Calculated properties

Compound & Symmetry & Case & Method & Result & lab value \\
\hline
SrCd2Sb2 & P-3m1 & - & GGA-PBE & a-axis lattice constant 4.794 Å; c 7.895 Å; mass per unit volume 5.876 g cm⁻³; average nearest-neighbor distance 3.015 Å; smallest interatomic separation 2.919 Å & a = 4.709, c = 7.822 Å (diffraction) \\
trigonal Sn$_{2}$SiGe$_{3}$ & P3m1 & point defect In$_\text{Sn}$ (site 2 of 2), 1 in 8 & GGA-PBE & a-axis lattice constant 4.229 Å; c 10.50 Å; average distance from the impurity site to the 4 nearest atoms 2.675 Å; relative change in volume per atom -0.222 % & - \\